Simulation summary

VTaK2N4 [Pbca] / r2SCAN / D_calc: 4.48 g/cm3 / energy above the convex hull of competing phases: 4 meV/atom / cohesive energy: 5.22 eV atom⁻¹
(131)-oriented SrBa5O6 surface [C2/m] / r2SCAN / surface energy per unit area: 0.41 J/m^2
Ir3Y5 [P63/mcm] / r2SCAN / cell volume per atom: 23.4 Å³/atom
MgSiSe3 [Cmc21] / HSE06 / calculated bandgap energy: 2.06 eV
Lu2KTe4 [R-3m] / r2SCAN / cell volume per atom: 34.5 Å³/atom
ZrSiO4 [I41/amd] / r2SCAN / cell volume per atom: 10.9 Å³/atom; vs expt.: volume = 10.90 Å³/atom (diffraction)
(10-1)-oriented Ag2Te2Se surface [R-3m] / r²SCAN+rVV10 / E_vac − E_F: 4.96 eV
VMnO3 [P-1] / r²SCAN+U / cell volume per atom: 10.6 Å³/atom
SrBa3O4 [Pm-3m] / HSE06 / cell volume per atom: 20.2 Å³/atom
AlMgAsTe [Pna21] / HSE06 / calculated bandgap energy: 2.77 eV
Ni15MgLa47N [Cm], spin-paired calculation / r2SCAN / formation energy from the elements: -0.18 eV atom⁻¹
(11-20)-oriented Rh3Mg2Sc surface [P-3m1] / the study of adsorption in the RPA (on RPBE's orbitals and structures) / E_top − E_other for CO (RPA, most favorable other site): -0.21 eV
InPtTe [Pbca] / r²SCAN+rVV10 / shear modulus G: 51 GPa / tensile modulus: 132 GPa
La4Si4O13 [P21] / r2SCAN / net spin moment: 0.00 μB per atom
Ti3Hf3C2N3 [P1] / r2SCAN / D_calc: 9.45 g/cm3 / energy above the convex hull of competing phases: 33 meV/atom / cohesive energy: 7.21 eV atom⁻¹ / density of states at the Fermi energy: 0.31 per eV per atom
AuCu11Sr3RbO16 [Imm2] / r²SCANh (remark: the magnetic order is undecided) / maximum atomic magnetic moment μ_max: 0.67 μ_B / μ_0M_s: 0.03 T / magnetic energy difference ΔE = E_other − E_FM (lowest-energy other order): -102 meV per magnetic atom
MoTc2Si [P42/n] / r2SCAN / formation energy from the elements: -0.26 eV atom⁻¹
1T-FeTe2 [P-3m1] / r²SCAN+rVV10 / net spin moment: 0.00 μB per atom
Ir12Y2Si7 [P-6] / r2SCAN / formation energy from the elements: -0.91 eV atom⁻¹
CuAu-ordered InAgSe2 [P-4m2] / r²SCANh / net spin moment: 0.00 μB per atom
AlP [Pm-3n] / HSE06 / calculated direct gap E_g^dir: 2.32 eV / D_calc: 1.90 g/cm3; vs expt.: AlP (F-43m): smallest direct gap = 3.62 eV (experimental value from Madelung's handbook); AlP (sphalerite, F-43m): density = 2.36 g/cm³ (X-ray density)
BaLaH3O [P4/nmm] / HSE06 / calculated direct gap E_g^dir: 2.53 eV / calculated band gap including spin-orbit coupling: 2.32 eV
(021)-oriented C49 ZrSi2 surface, slab: large / RPBE / RPBE ΔE_ads(*H): -0.45 eV
WTe4O5F20 [P-1] / r²SCAN+rVV10 / self-trapped hole level depth: 2.99 eV / self-trapping energy for holes: 1.29 eV